formula & symmetry & theory & result & measured \\
\hline
TlInGa2I4 & P2/m & HSE06 & calculated smallest valence-to-conduction band separation at the same k-point 1.65 eV; calculated band gap with SOC 1.48 eV; calculated direct band gap with SOC 1.52 eV & - \\
Sn(SCN)2 (tin dithiocyanate) & P-1 & HSE06 & calculated smallest valence-to-conduction band separation at the same k-point 3.25 eV; calculated band gap with SOC 3.14 eV; calculated direct band gap with SOC 3.23 eV & optical gap 3.37 eV (powder, diffuse reflectance) \\
Na2H2P2O7·6H2O & C2/c & HSE06 & calculated smallest valence-to-conduction band separation at the same k-point 7.32 eV; calculated band gap with SOC 7.32 eV & - \\
CsK2Sb2Br9 & P-3m1 & HSE06 & calculated smallest valence-to-conduction band separation at the same k-point 2.29 eV; calculated band gap with SOC 2.11 eV; calculated direct band gap with SOC 2.18 eV & - \\